DFT results

[r2SCAN] monoclinic SnGe4Pb (P2_1, monoclinic): calculated density = 6.199 g/cc, mean nearest-neighbour (NN) spacing = 2.538 Å, lattice parameter a = 7.376 Å, unit-cell parameter b = 7.005 Å, length of lattice vector c = 7.377 Å, angle between the a and c axes of the conventional cell = 120.0 degrees
[PBEsol] LaIn3 (Pm-3m): calculated density = 7.755 g/cc, mean nearest-neighbour (NN) spacing = 3.320 Å, lattice parameter a = 4.695 Å, average In-site bond length (12 nearest neighbors) = 3.320 Å [measured: a = 4.732 Å]
[LDA] Al3GaO6 (R3): calculated density = 4.741 g/cc, mean nearest-neighbour (NN) spacing = 1.859 Å, lattice parameter a = 4.795 Å, length of lattice vector c = 13.01 Å, average Al-site bond length (6 nearest neighbors) = 1.906 Å
[PBE] cubic SiSn (Fm-3m, cubic): calculated density = 5.397 g/cc, mean nearest-neighbour (NN) spacing = 2.827 Å, lattice parameter a = 5.653 Å, minimum Sn–neighbor distance d_min = 2.827 Å
[PBE] HgBe3S3Se (P3m1): calculated density = 4.715 g/cc, mean nearest-neighbour (NN) spacing = 2.186 Å, lattice parameter a = 3.620 Å, length of lattice vector c = 12.50 Å, average Be-site bond length (4 nearest neighbors) = 2.179 Å
[PBEsol] tetragonal Ba2ZrPbO6 (P4/mmm, tetragonal): calculated density = 7.359 g/cc, mean nearest-neighbour (NN) spacing = 2.271 Å, lattice parameter a = 4.234 Å, length of lattice vector c = 8.424 Å, average Zr-site bond length (4 nearest neighbors) = 2.087 Å
[r2SCAN] rock-salt InP (Fm-3m, cubic): calculated density = 5.833 g/cc, mean nearest-neighbour (NN) spacing = 2.748 Å, lattice parameter a = 5.496 Å, average P-site bond length (6 nearest neighbors) = 2.748 Å [measured: InP (F-43m): density = 4.78 g/cm³ (single crystal, 298 K)]
[r2SCAN] cubic Mg4GeSiO8 (F-43m, cubic): calculated density = 3.988 g/cc, mean nearest-neighbour (NN) spacing = 1.812 Å, lattice parameter a = 8.158 Å, average Ge-site bond length (4 nearest neighbors) = 1.771 Å
[PBE+D3(BJ)] monoclinic SnSiS2Se2 (P2/m, monoclinic): calculated density = 4.622 g/cc, mean nearest-neighbour (NN) spacing = 2.430 Å, lattice parameter a = 5.998 Å, unit-cell parameter b = 3.578 Å, length of lattice vector c = 6.178 Å, angle between the a and c axes of the conventional cell = 91.80 degrees
[PBE] GeSnN2 (R-3m): calculated density = 6.863 g/cc, mean nearest-neighbour (NN) spacing = 2.321 Å, lattice parameter a = 3.325 Å, length of lattice vector c = 16.63 Å, average Sn-site bond length (6 nearest neighbors) = 2.269 Å
[PBE] PtMg2 (Fm-3m): calculated density = 6.537 g/cc, mean nearest-neighbour (NN) spacing = 2.719 Å, lattice parameter a = 6.280 Å, average Mg-site bond length (4 nearest neighbors) = 2.719 Å
[r2SCAN] trigonal Zn4S3Se (P3m1, trigonal): calculated density = 4.453 g/cc, mean nearest-neighbour (NN) spacing = 2.347 Å, lattice parameter a = 3.854 Å, length of lattice vector c = 12.66 Å, average Zn-site bond length (4 nearest neighbors) = 2.365 Å
[PBEsol] hexagonal CaLi9Co2 (P6/mmm, hexagonal): calculated density = 1.774 g/cc, mean nearest-neighbour (NN) spacing = 2.629 Å, lattice parameter a = 9.154 Å, length of lattice vector c = 2.843 Å, avg. 1NN shell distance (Li site) = 2.822 Å
[PBEsol] cubic Fe3N4 (Fd-3m, cubic): calculated density = 6.054 g/cc, mean nearest-neighbour (NN) spacing = 1.815 Å, lattice parameter a = 7.887 Å, average N-site bond length (4 nearest neighbors) = 1.895 Å
[PBE] orthorhombic BC2P (P222_1, orthorhombic): calculated density = 3.273 g/cc, mean nearest-neighbour (NN) spacing = 1.711 Å, lattice parameter a = 4.056 Å, unit-cell parameter b = 4.079 Å, length of lattice vector c = 4.035 Å, average P-site bond length (4 nearest neighbors) = 1.850 Å
[PBEsol] monoclinic HfGeO4 (C2/m, monoclinic): calculated density = 6.821 g/cc, mean nearest-neighbour (NN) spacing = 1.841 Å, unit-cell parameter b = 3.864 Å, length of lattice vector c = 7.144 Å, angle between the a and c axes of the conventional cell = 111.4 degrees, average Ge-site bond length (6 nearest neighbors) = 2.018 Å
[LDA] monoclinic YSc6AlN8 (Pm, monoclinic): calculated density = 4.680 g/cc, mean nearest-neighbour (NN) spacing = 2.166 Å, lattice parameter a = 6.291 Å, unit-cell parameter b = 3.147 Å, length of lattice vector c = 8.920 Å, angle between the a and c axes of the conventional cell = 90.14 degrees
[r2SCAN] cubic Cu6AsPO8 (P23, cubic): calculated density = 5.754 g/cc, mean nearest-neighbour (NN) spacing = 1.816 Å, lattice parameter a = 5.620 Å, average Cu-site bond length (4 nearest neighbors) = 2.142 Å
[PBE] orthorhombic NbMo (Cmmm, orthorhombic): calculated density = 9.331 g/cc, mean nearest-neighbour (NN) spacing = 2.780 Å, lattice parameter a = 3.229 Å, unit-cell parameter b = 4.599 Å, length of lattice vector c = 4.526 Å, average Mo-site bond length (8 nearest neighbors) = 2.795 Å
[PBEsol] Au4AsF (P-43m): calculated density = 10.40 g/cc, mean nearest-neighbour (NN) spacing = 2.215 Å, lattice parameter a = 5.203 Å, average As-site bond length (4 nearest neighbors) = 2.310 Å
[PBEsol] orthorhombic Ru3CoNi8 (Pmmm, orthorhombic): calculated density = 10.33 g/cc, mean nearest-neighbour (NN) spacing = 2.494 Å, lattice parameter a = 3.534 Å, unit-cell parameter b = 3.565 Å, length of lattice vector c = 10.61 Å, average Ru-site bond length (12 nearest neighbors) = 2.507 Å
[PBEsol] hexagonal Zr2As2S (P6_3/mmc, hexagonal): calculated density = 5.654 g/cc, mean nearest-neighbour (NN) spacing = 2.630 Å, lattice parameter a = 3.690 Å, length of lattice vector c = 18.15 Å, average As-site bond length (4 nearest neighbors) = 2.809 Å
[r2SCAN] orthorhombic Al2PAs (Pmn2_1, orthorhombic): calculated density = 3.061 g/cc, mean nearest-neighbour (NN) spacing = 2.392 Å, lattice parameter a = 3.944 Å, unit-cell parameter b = 7.893 Å, length of lattice vector c = 5.571 Å, average Al-site bond length (4 nearest neighbors) = 2.415 Å
[r2SCAN] KCoF3 (P4/mmm), at 1.5 GPa: calculated density = 3.988 g/cc, mean nearest-neighbour (NN) spacing = 2.169 Å, shortest K–neighbor distance in the first coordination shell = 2.827 Å, d_max from K to its first coordination shell = 2.841 Å, volumetric change = -1.628 % [measured: KCoF3 (cubic perovskite, Pm-3m) at ambient pressure: density = 3.821 g/cm³ (298 K, X-ray density)]